Simulation summary

r2SCAN0 predicts that Ga2 N1 P1 in P-4m2, no. 115 has a calculated E_g of 2.2 eV.
DFT (PBEsol) predicts that cubic Ba2BiTaO6 has a calculated E_g (direct) of 2.539 eV. In experiments on Ba2BiTaO6 (R-3), the band gap is 3.2 eV (film, 40 nm, optical absorption).
DFT (PBE) gives Co1 Ni1 Se2 in P-3m1, no. 164 a volume per atom of 15 Å³/atom.
DFT-LDA gives Co2 Fe3 Ni1 in P4/mmm, no. 123 (+2% uniaxial strain along [001]) a maximum local spin moment of 2.554 μ_B, a ΔE vs. the undeformed cell of 0.590 meV per atom and a σ_uniaxial (tensile > 0) of 0.971 GPa.